Computed values

According to DFT (r2SCAN), RbK3I4Br2Cl2 (P1) has a shear modulus (Hill average) of 3.81 GPa, a Young's modulus (Hill average) of 10.30 GPa, a highest zone-centre vibration of the computed cell of 186.0 cm⁻¹, an energy of mixing from Rb2I2BrCl and K2I2BrCl in the Cm structure of -0.537 meV/atom, a Poisson's ratio (Hill average) of 0.350 and a longitudinal speed of sound in a polycrystal of 2.275 km/s.
At the HSE03 level, GaBP2 (R3m) (+1.5% [1-100] uniaxial strain) shows a calculated smallest direct gap of 1.755 eV.
According to DFT-PBEsol, MgPtCuSn (F-43m) has a lowest optical phonon at the zone centre (negative if imaginary) of 78.45 cm⁻¹.
At the r2SCAN+rVV10+SOC level, TiSnPtSe6 (P312) (pressure: 1.5 GPa) shows a volume of 23.1 Å³/atom.
At the DFT-PBEsol level, rhombohedral BiAlO3 (R3c) shows an elastic constant C33 of 232.6 GPa, an elastic constant C44 of 71.70 GPa, a Poisson's ratio (Hill average) of 0.257, a longitudinal speed of sound in a polycrystal of 5.405 km/s, a transverse speed of sound in a polycrystal of 3.090 km/s and an elastic Debye temperature of 459.7 K.
According to DFT (LDA), CoNiGe4 (R-3m) has a volume of 14.3 Å³/atom.
According to HSE06+BSE, cesium tantalate (R-3) has a binding energy of the lowest direct exciton of 1.258 eV, an energy of the lowest bright exciton of 4.534 eV and a refractive index at 589 nm with excitons of 1.968.
At the hybrid DFT (HSE06) level, HfV2Rh9 (P-3m1) shows an energy of formation of -0.63 eV/atom.
According to hybrid DFT (HSE06), Cd3HgZnSTe4 (Cm) has a calculated band gap of 1.10 eV.
According to DFT-PBEsol, Ba2NF (R-3m) (pressure: 8 GPa) has a volume of 19.9 Å³/atom.
According to HSE06+D3, xenon difluoride (I4/mmm) has a calculated smallest direct gap of 4.834 eV.
According to HSE12s, TiSn3S5Se3 (R3m) has a calculated band gap of 1.05 eV.
At the optB86b-vdW level, bismuth sulfide (C2/m) shows a volume of 26.0 Å³/atom. When Bi2S3 (Pnma) is measured, the volume is 25.11 Å³/atom (diffraction).
According to DFT-PBEsol, CaCd3 (Pm-3m) has a density of 6.624 g/cm³, a mean distance to the nearest neighbour of 3.222 Å, a lattice constant a of 4.556 Å and a mean distance from the Cd site to its 12 nearest neighbours of 3.222 Å.
According to r2SCAN+SOC, NiAg2 (I4/mmm) (remark: doubtful: the average over energy may be far from the value at the Fermi level itself, and can even change the other way) has a density of states within about 0.2 eV of the Fermi level of 0.688 states/eV per atom.
According to DD-RSH-CAM, CsNaS (P-6m2) has a calculated smallest direct gap of 3.787 eV.